First-principles data

formula  symmetry  lab value  method  orientation-averaged shear modulus G [GPa]  isotropic modulus of elasticity E [GPa]  Poisson's ratio (polycrystalline average)  elastic constant C<sub>11</sub> [GPa]  elastic constant C<sub>12</sub> [GPa]  elastic constant C<sub>13</sub> [GPa]
layered LiCoO2  R-3m  shear modulus 80 GPa (pulse-echo ultrasound), Young's modulus 191 GPa (nanoindentation), Poisson's ratio 0.24 (pulse-echo ultrasound)  PBE+D3  93.1  233  0.253  363  106  73.3
Cr2AlC MAX phase  P63/mmc  shear modulus 116 GPa (211 MAX phase), Young's modulus 285 GPa (ceramic), Poisson's ratio 0.2  r2SCAN+D3  139  329  0.182  358  66.1  86.6
CeB6  Pm-3m  C11 473 GPa (experiment of Lüthi et al. 1984), C12 16 GPa (experiment of Lüthi et al. 1984)  PBE+D3  124  300  0.215  501  12.7  12.7
YAG (Y3Al5O12)  Ia-3d  shear modulus 113 GPa, Young's modulus 284 GPa (ceramic), Poisson's ratio 0.25 (single crystal), C11 333 GPa (cubic), C12 111 GPa (single crystal)  B3LYP  111  277  0.241  321  107  107
Fe3Al  Fm-3m  Young's modulus 140 GPa (DO3, nominal Fe3Al, alloy listed with about 2.5 wt% Cr and 1 wt% Nb), C11 179 GPa (sound velocities), C12 131 GPa (298 K)  DFT-LDA  118  303  0.285  323  191  191
1T-titanium diselenide  -  C11 120 GPa (trigonal, single crystal, inelastic neutron scattering), C12 42 GPa (trigonal, single crystal, inelastic neutron scattering)  SCAN  20.0  48.9  0.222  112  24.1  8.1
fcc copper  -  shear modulus 44 GPa (approximate value), Young's modulus 120 GPa (fcc), Poisson's ratio 0.36 (298 K), C11 168 GPa (single crystal, 300 K), C12 123.9 GPa (single crystal, 293 K, adiabatic)  r2SCAN meta-GGA  57.6  155  0.342  202  144  144
1T-vanadium diselenide  -  -  revPBE+D3  46.4  110  0.184  156  22.0  27.8
half-Heusler BiPdLa  -  Young's modulus 83 GPa (half-Heusler, polycrystal, PEM)  r2SCAN+D3  36.6  95.2  0.301  142  49.0  49.0
pyrite iron(II) disulfide  -  shear modulus 125.8 GPa (pyrite, isotropic mean value for mineral), Young's modulus 286.8 GPa (pyrite, 298 K, average value), Poisson's ratio 0.15 (pyrite), C11 366 GPa (pyrite), C12 31 GPa (single crystal, ultrasonic)  revPBE+D3  154  357  0.161  454  36.7  36.7
chalcopyrite zinc germanium arsenide  -  -  revTPSS  38.9  97.3  0.250  100  46.5  47.6
NaBrO₃  P2₁3  shear modulus 16.68 GPa (cubic, single crystal, 298 K, Hill average of single-crystal constants, adiabatic, ultrasonic pulse), Poisson's ratio 0.265 (cubic, single crystal, 298 K, Hill average of single-crystal constants, adiabatic, ultrasonic pulse), C11 54.5 GPa (cubic, single crystal, 298 K), C12 16.76 GPa (single crystal)  SCAN  21.2  53.2  0.255  69.6  19.4  19.4